CdPb7Te8 (R3m) was studied in AM05, where its computed smallest direct gap equals 0.849 eV.

Within DD-PBE0, C20H46N2O2Zn2 (P-1) is found to have a computed smallest direct gap of 7.348 eV.

Within hybrid DFT (HSE06), germanium selenide (P6_3mc) is found to have a computed smallest direct gap of 1.647 eV. Measurements on GeSe (Pnma) find a smallest direct gap of 1.15 eV (single crystal, room-temperature absorption).

Within hybrid DFT (HSE06), Ru2Ge3 (ruthenium germanide) (C2/c) is found to have a computed smallest direct gap of 1.027 eV. When Ru2Ge3 (tetragonal high-temperature phase, P-4c2) is measured, the band gap is 0.34 eV (high-temperature phase, gap derived from resistivity, resistivity vs temperature).

Within evGW0@r2SCAN, AgLi2InF6 (silver lithium indium fluoride) (R3) is found to have a computed smallest direct gap of 6.038 eV.

Ca4HfPtO8 (calcium hafnium platinum oxide) (P2/m) (-4.5% biaxial strain in the (010) plane, other dimensions held) was studied in hybrid DFT (HSE06), where its computed smallest direct gap equals 3.112 eV and its median energy of the optical transitions equals 10.66 eV.

Within GW (G₀W₀@PBEsol), AuVF6 (gold vanadium fluoride) (R-3) (+3% uniaxial strain along [0001]) is found to have a computed smallest direct gap of 2.641 eV.

SrCaSn2O6 (strontium calcium tin oxide) (P4/mmm) was studied in DFT (PBEsol), where its computed smallest direct gap equals 1.563 eV.

Within HSE06@PBE, monoclinic hafnia (-2.25% biaxial strain in the (001) plane) is found to have a computed smallest direct gap of 6.011 eV. Measurements on unstrained HfO2 (monoclinic, P21/c) find a smallest direct gap of 5.61 eV (powder, 300 K, diffuse reflectance).

Within SCAN+rVV10, GeZr3SnO10 (R3m) (on the lattice of HfZr3SnO10) is found to have a computed smallest direct gap of 2.775 eV.

Mg3Nb6O11 (magnesium niobium oxide) (P-3m1) (+1.5% biaxial strain in the (10-10) plane, other dimensions held) was studied in hybrid DFT (HSE06), where its computed smallest direct gap equals 1.695 eV, its energy relative to the unstrained cell equals 6.994 meV/atom and its mean in-plane stress, positive in tension equals 6.648 GPa.

4H-ZnS (P63mc) (+1% biaxial strain in the (11-20) plane, other dimensions held) was studied in evGW@r2SCAN, where its computed smallest direct gap equals 3.857 eV and its median energy of the optical transitions equals 8.089 eV. In experiments on unstrained ZnS (4H, P63mc), the band gap is 3.85 eV.

Within DD-r2SCANH, C24H10F24N10Ir2 (P-1) is found to have a computed smallest direct gap of 6.444 eV.

Within GW (G₀W₀@r2SCAN), Mg2GaAl3O8 (magnesium gallium aluminum oxide) (R3m) (+2.4% biaxial strain in the (10-10) plane, other dimensions held) is found to have a computed smallest direct gap of 5.978 eV.

Cs2BaPb2Te4 (cesium barium lead telluride) (C2/m) was studied in vdW-DF-cx, where its computed smallest direct gap equals 0.902 eV.

Within hybrid DFT (HSE06), GaLuO3 (gallium lutetium oxide) (R3m) is found to have a computed smallest direct gap of 2.961 eV.

Within DFT (PBEsol), Ge7Si (P-4m2) (-1% uniaxial strain along [100]) (remark: doubtful: the gap is so narrow that the bands may be crossed or inverted) is found to have a computed smallest direct gap of 0.303 eV.

Within HSE06+D3(BJ), C12H14Cl4N4O2Pt (P-1) (at 3 GPa) is found to have a computed smallest direct gap of 2.784 eV.

ScI3 (P63/m) (started as P63/m) was studied in r2SCAN+D3(BJ)+SOC, where its computed smallest direct gap equals 1.799 eV.

Within HSE06@PBE, PbTaNO2 (P4/mmm) (on the lattice of BaTaNO2) is found to have a computed smallest direct gap of 1.694 eV.

C10H24P2O4 (C2/m) was studied in r2SCAN+D3(BJ), where its computed smallest direct gap equals 3.816 eV.

Within TM, hexagonal zinc metatitanate (+2% biaxial strain in the (0001) plane) is found to have a computed smallest direct gap of 3.255 eV. In experiments on unstrained ZnTiO3 (R-3), the band gap is 3.1 eV.

potassium hexafluorostannate (P-31m) was studied in rSCAN, where its computed smallest direct gap equals 6.430 eV.

iron disilicide (Cmce) (+3% biaxial strain in the (100) plane, other dimensions held) was studied in hybrid DFT (HSE06), where its computed smallest direct gap equals 1.627 eV, its hole mass (harmonic mean over directions) equals 0.262 m_e, its energy relative to the unstrained cell equals 34.13 meV/atom and its mean in-plane stress, positive in tension equals 14.06 GPa. As measured, unstrained FeSi2 (Cmce) has a hole mass of 0.9 m_e (multi-band fit to Udono's measured conductivity). As measured, unstrained FeSi2 (β, Cmce) has a smallest direct gap of 0.87 eV (77 K, optical measurements).